DFT results

Cr2Ga2Se5S (space group No. 8) was studied in r²SCAN+rVV10, where its theoretical band gap equals 0.7 eV.
Within HSE06, the (10-10) surface of FeIrGa (space group P-62m) (16.4 Å film) is found to have a theoretical band gap of 0.0 eV.
the MgVN2 (10-10) surface (space group No. 166) (5.8 Å thick film) was studied in HSE06, where its theoretical band gap equals 0.0 eV.
A sheet of Sc2Bi2Sb2Te9 (space group Cm) (2 layers) was studied in HSE06+D3(BJ), where its theoretical band gap equals 1.2 eV.
The (100) surface of LaAu2Ag2 (space group I4/mmm) (4.0 Å film) was studied in r²SCAN+SOC, where its theoretical band gap equals 0.0 eV.
Cu2B2S2TeSe (space group No. 5) was studied in HSE03+SOC, where its theoretical band gap equals 1.9 eV.
Within HSE03, the Ti2VFe (110) surface (space group No. 123) (4.1 Å thick film) is found to have a theoretical band gap of 0.0 eV.
the Mg2Sc2Cu (110) surface (space group No. 139) (4.6 Å thick film) was studied in PBEsol, where its theoretical band gap equals 0.0 eV.
Within r2SCAN, Ti4CO (space group No. 109) is found to have a theoretical band gap of 0.0 eV.
Within LDA, ordered Ge0.8Sn0.1Si0.1 (space group No. 8) is found to have a theoretical band gap of 0.0 eV.
In experiments on bulk HfSe2 (1T), the band gap is 1.1 eV (indirect). A sheet of HfSe2 (space group R-3m) (1 layer) was studied in LDA, where its theoretical band gap equals 0.3 eV.
Within r2SCAN, Ca3Ag2AuPSb2 (space group No. 38) is found to have a theoretical band gap of 0.0 eV.
the MgTaIrZn (110) surface (space group No. 216) (8.9 Å thick film) was studied in HSE06, where its theoretical band gap equals 0.0 eV.
the InGa3N2Sb2 (11-20) surface (space group No. 160) (7.6 Å thick film) was studied in HSE06, where its theoretical band gap equals 0.5 eV.
When bulk ZnAs2 (monoclinic, P21/c) is measured, the band gap is 1.05 eV (exciton optical spectroscopy). Within LDA, the zinc diarsenide (100) surface (space group No. 96) (8.0 Å thick film) (remark: doubtful: the gap is so narrow that the bands may be crossed or inverted) is found to have a theoretical band gap of 0.1 eV.
Within HSE06, a (10-10) thin film of ZrNiAuAl (≈11 Å thick, Au → Pd substitution at the outermost Au sites) is found to have a theoretical band gap of 0.0 eV.
Within PBEsol+DMFT, the nickel(II) metavanadate (010) surface (space group No. 38) (8.0 Å thick film) is found to have a theoretical band gap of 1.6 eV.
Cr2RhN (space group No. 160) was studied in HSE06, where its theoretical band gap equals 0.0 eV.
the Nb3Ru4Cu (100) surface (space group No. 139) (11.0 Å thick film) was studied in HSE06, where its theoretical band gap equals 0.0 eV.
The (010) surface of InAl4As3Sb2 (space group Cm) (6.3 Å film) was studied in r2SCAN, where its theoretical band gap equals 0.6 eV.
As measured, bulk HfS2 (CdI2-type layered hexagonal, P-3m1) has a band gap of 2.01 eV (single crystal, 300 K, optical absorption). A free-standing 2D crystal of hafnium(IV) sulfide (space group No. 166) (3 ML) was studied in HSE12, where its theoretical band gap equals 2.3 eV.
Within r²SCAN+D3(BJ), the CaAg2Ga (10-10) surface (space group No. 166) (3.9 Å thick film) is found to have a theoretical band gap of 0.0 eV.
Ta4NbMo2 (space group No. 65) was studied in HSE12s+SOC, where its theoretical band gap equals 0.0 eV.
Within HSE12, RhSn4 (space group No. 125) is found to have a theoretical band gap of 0.0 eV.
Within HSE06, the CrIr (11-20) surface (space group No. 187) (6.6 Å thick film) is found to have a theoretical band gap of 0.0 eV.
Within HSE06, the (001) surface of MgZrSb (space group I4/mmm) (7.4 Å film) is found to have a theoretical band gap of 0.0 eV.
Within vdW-DF2, Ni2Ge3O8 (space group C2/m) is found to have a theoretical band gap of 0.9 eV.
SrCa2Zn2 (space group No. 65) was studied in PBEsol+D3(BJ), where its theoretical band gap equals 0.0 eV.
Within HSEsol, Y2Sc2CSb2 (space group No. 139) is found to have a theoretical band gap of 0.0 eV.
A free-standing 2D crystal of scandium(III) iodide (space group No. 148) (4 ML) was studied in WC, where its theoretical band gap equals 2.1 eV.
the CoPdNi2 (110) surface (space group No. 123) (5.4 Å thick film) was studied in vdW-DF2, where its theoretical band gap equals 0.0 eV.
The (0001) surface of trigonal Na3InCl6 (space group P-31c) (18.5 Å film) was studied in HSE12s, where its theoretical band gap equals 5.3 eV.